KCaBiI₆ (P312, #149), (11-20) surface plane, 11.8-Å-thick slab; DFT (PBEsol); electron affinity: 4.3 eV
orthorhombic AgAlO₂, bromine replacing oxygen (2-fold site), 1 out of 16; HSE06 hybrid DFT; substitution energy: 3.6 eV
VPd₅ (Cmmm, #65), (100) surface plane, 5.8-Å-thick slab; MEAM (force field); E_surf: 2.0 J/m²
AgAuPdSn (P3m1, #156), (11-20) surface plane, 4.6-Å-thick slab; HSE03 (remark: doubtful); electronic density of states near the Fermi level (within about 0.2 eV): 0.324 states/eV per atom
ScNbO₄ (C2/c, #15); HSE06 hybrid DFT; computed bandgap energy: 5.0 eV; vs experimental value: ScNbO4 (monoclinic wolframite-type, P2/c): band gap 4.8 eV (powder, UV-vis diffuse reflectance)
Zr₃AlC₂ MAX phase, lead replacing zirconium (6-fold site), 1 out of 18; r2SCAN-L; electronic density of states near the Fermi level (within about 0.4 eV): 0.350 states/eV per atom
Mo₂SSeTe₂, neutral missing selenium atom in a sheet, 36-atom simulation cell; r2SCAN meta-GGA (remark: doubtful); ionization potential: 5.3 eV
YPt₂Cu (I4/mmm, #139); DFT (PBEsol); elastic Debye temperature θ_D: 263.2 K
Cr8Ru5 (R-3m), (10-11) surface, 11.8 Å film; mBEEF; electronic density of states near the Fermi level (within about 0.2 eV): 1.083 states/eV per atom
Fe₂TlSe₂ (I4/mmm, #139), (100) surface plane, 5.4-Å-thick slab; HSE06 hybrid DFT (remark: doubtful: it includes the strain energy of another functional's geometry); E_surf: 0.5 J/m²
Y₃Te₂S₂ (C2/m, #12); r2SCAN meta-GGA; heat of formation: -2.0 eV atom⁻¹
SrCu₂AsSb (P4/nmm, #129); TASK; electronic density of states near the Fermi level (within about 0.4 eV): 0.327 states/eV per atom